Computed values

Calculations on TmBi2O4Cl (space group P4/mmm) with HSE06 yield a maximum spin magnetic moment on a single atom of 1.975 μ_B.
Calculations on a neutral F monovacancy (V_{F}) in KMnF2Cl2 (space group C2/m) (24-atom supercell) with DD-RSH-CAM (remark: not the ground state) yield a calculated largest E_g near the Fermi energy of 4.865 eV, a calculated HOMO-LUMO gap of 4.865 eV, a total magnetization of the cell of 17 μ_B and a maximum spin magnetic moment on a single atom of 4.300 μ_B.
Calculations on a Pd-on-Si substitution (Pd_{Si}) (site 7 of 7) in 21R-carborundum (space group R3m) (dopant: Pd, 14.3%) with r²SCAN+rVV10 yield a calculated HOMO-LUMO gap of 0.000 eV.
With mTASK, we obtain for a neutral Co vacancy in AgCo2GaF8 (space group Cmmm) (24-atom cell) (remark: not the ground state) a total magnetization of the cell of 11 μ_B and a maximum spin magnetic moment on a single atom of 3.261 μ_B.
With BEEF-vdW, we obtain for a neutral Se monovacancy (V_{Se}) (site 1 of 3) in a sheet of Hf2Pt3S7Se3 (30-atom cell, chemical potentials of the pure elements) (remark: doubtful: it includes the strain energy of another functional's geometry) a defect formation energy of 2.43 eV.
With HSEsol, we obtain for the SrCuZn3(100) surface (space group Cmcm) (12.0 Å thick) (remark: doubtful: it includes the strain energy of another functional's geometry) a surface energy σ of 0.89 J/m².
With HSE06, we obtain for Pd2SiGeSe6 (space group Cm) a strong-absorption edge at α = 10 × 10⁴ cm⁻¹ of 2.413 eV, a reflectivity at 589 nm of 31.55 %, a real refractive index (589 nm) of 3.561, a k at 589 nm of 0.077, a real refractive index (193 nm) of 2.279 and a k at 193 nm of 1.744.
Calculations on neutral Cu on the Ag site (Cu_{Ag}) in AgCuAl3 (space group I4mm) (45-atom supercell) with SCAN (remark: doubtful) yield a near-Fermi-level density of states (DOS, window half-width ≈ 0.4 eV) of 0.313 states/eV per atom.
Calculations on Mg4Hf3ZrRh4Ga4 (space group P-43m) with WC (remark: doubtful: it includes the strain energy of another functional's geometry) yield an excess enthalpy over a mechanical mixture of F-43m MgHfRhGa and F-43m MgZrRhGa of -0.134 meV atom⁻¹.
With LDA, we obtain for Sc3CoCu2 (space group P4/mmm) a near-Fermi-level density of states (DOS, window half-width ≈ 0.2 eV) of 0.862 states/eV per atom and a maximum spin magnetic moment on a single atom of 0.000 μ_B.
With r²SCAN, we obtain for Mg3ZrPt2 (space group Pmc21) an a of 4.195 Å, a b-axis length of 8.162 Å and a unit-cell parameter c of 6.539 Å.
With r²SCAN, we obtain for Ti2CoGa (space group P4/mmm) an a of 2.768 Å, a unit-cell parameter c of 7.390 Å, a density of 6.582 g/cm³, an average nearest-neighbor distance of 2.612 Å and a shortest nearest-neighbor distance of 2.560 Å.
With HISS, we obtain for the Cd3Zn2Se2Te3(010) surface (space group Imm2) (8.7 Å thick) an electron affinity (EA) of 3.63 eV.
Calculations on Hg3Zn4Te7 (space group Cm) with M06 yield a calculated largest E_g near the Fermi energy of 1.479 eV and a calculated HOMO-LUMO gap of 1.479 eV.
With SOGGA, we obtain for the Mn5Co2(110) surface (space group C2/c) (7.9 Å thick) (remark: doubtful: it includes the strain energy of another functional's geometry) a surface energy σ of 3.82 J/m².
With r²SCAN, we obtain for calcium iridate (CaIrO3) (space group Cmcm) (remark: doubtful) a net magnetization of 0.19 μB/atom. Measurements on CaIrO3 (Cmcm) find a saturation moment per atom of 0.008 μB (polycrystal, 5 K, SQUID magnetometry).